| Formula | Symmetry | System | Theory | Result | observed |
|---|---|---|---|---|---|
| ScBiO3 | R3c | Pb substituting for Sc, 1 in 6 | HSE06 | calculated widest gap in the density of states around E_F 1.592 eV; calculated HOMO-LUMO gap 1.087 eV; total spin moment m_s of the cell 1 μ_B; highest spin moment of any atom 0.259 μ_B | - |
| tetragonal InKTe2 | I4/mcm | - | HSE06 | calculated widest gap in the density of states around E_F 1.775 eV; calculated HOMO-LUMO gap 1.775 eV | - |
| ferroelectric LN | R3c | neutral oxygen interstitial, supercell of 40 atoms | HSE06@PBE | calculated widest gap in the density of states around E_F 4.821 eV; calculated HOMO-LUMO gap 4.821 eV | undoped LiNbO3 (R3c): band gap 4.0 eV (approximate value) |
| trigonal C5Si | P3m1 | arsenic atom occupying a carbon lattice site (site 5 of 5), biaxially strained by +0.75% in the (0001) plane ({111} in cubic notation), substituted fraction 1/45 | PBE+D3(BJ) | calculated widest gap in the density of states around E_F 1.050 eV; calculated HOMO-LUMO gap 0.000 eV | - |
| orthorhombic Al4GaSb5 | Imm2 | - | HSE06@PBE | calculated widest gap in the density of states around E_F 1.584 eV; calculated HOMO-LUMO gap 1.584 eV | Al0.8Ga0.2Sb (alloy, F-43m): band gap 1.49 eV (300 K, cast ingot, p-type 8.6e17 to 2.8e18 cm-3, optical) |
| trigonal Al3As4Ga3P2 | P3m1 | - | LDA | calculated widest gap in the density of states around E_F 0.843 eV; calculated HOMO-LUMO gap 0.843 eV | - |
| hexagonal MoS4W | P-6m2 | neutral tungsten antisite on the molybdenum site, supercell of 24 atoms | PBE0@PBE | calculated widest gap in the density of states around E_F 2.005 eV; calculated HOMO-LUMO gap 2.005 eV | undoped MoS4W (alloy, P63/mmc): band gap 1.4 eV (photoluminescence at ambient conditions) |
| trigonal S3SeSn2 | P3m1 | neutral selenium antisite on the tin site (next to 3 S and 3 Se), supercell of 24 atoms | r2SCAN+D3(BJ) | calculated widest gap in the density of states around E_F 0.999 eV; calculated HOMO-LUMO gap 0.999 eV | - |
| tetragonal AlInSe4Zn | I-4 | neutral aluminum antisite on the indium site, supercell of 35 atoms | HSEsol | calculated widest gap in the density of states around E_F 2.602 eV; calculated HOMO-LUMO gap 2.602 eV | - |
| monoclinic Al5AsP4 | Cm | neutral phosphorus antisite on the aluminum site (next to 2 As and 2 P), supercell of 30 atoms | SCAN | calculated widest gap in the density of states around E_F 1.192 eV; calculated HOMO-LUMO gap 0.167 eV | - |
| orthorhombic antimony sulfide iodide | Pnma | - | HSEsol | calculated widest gap in the density of states around E_F 2.095 eV; calculated HOMO-LUMO gap 2.095 eV | optical gap 1.95 eV (paraelectric, 300 K, optical absorption edge) |
| trigonal MoSSe7W3 | P3m1 | neutral sulfur antisite on the selenium site (site 7 of 7), supercell of 36 atoms | HSE06@PBE | calculated widest gap in the density of states around E_F 1.276 eV; calculated HOMO-LUMO gap 1.276 eV | - |
| Al3PAs2 | Imm2 | neutral Al vacancy (next to 2 As and 2 P), 30-atom cell | PBE+D3 | calculated widest gap in the density of states around E_F 1.360 eV; calculated HOMO-LUMO gap 0.000 eV | - |
| monoclinic Cu2Na2O6Te | C2/m | neutral sodium vacancy defect, supercell of 33 atoms | r2SCAN | calculated widest gap in the density of states around E_F 0.882 eV; calculated HOMO-LUMO gap 0.000 eV | - |
| monoclinic As5Ga3In2 | Cm | - | r2SCAN | calculated widest gap in the density of states around E_F 0.204 eV; calculated HOMO-LUMO gap 0.204 eV | Ga0.6In0.4As (alloy, F-43m): band gap 0.9 eV (polycrystal, direct, n-type, extrapolated to 0 K, optical absorption) |
| Cr2O3 | R-3c | neutral Cr vacancy, 40-atom cell | PBEsol | calculated widest gap in the density of states around E_F 0.746 eV; calculated HOMO-LUMO gap 0.123 eV | undoped Cr2O3 (R-3c): band gap 3.4 eV |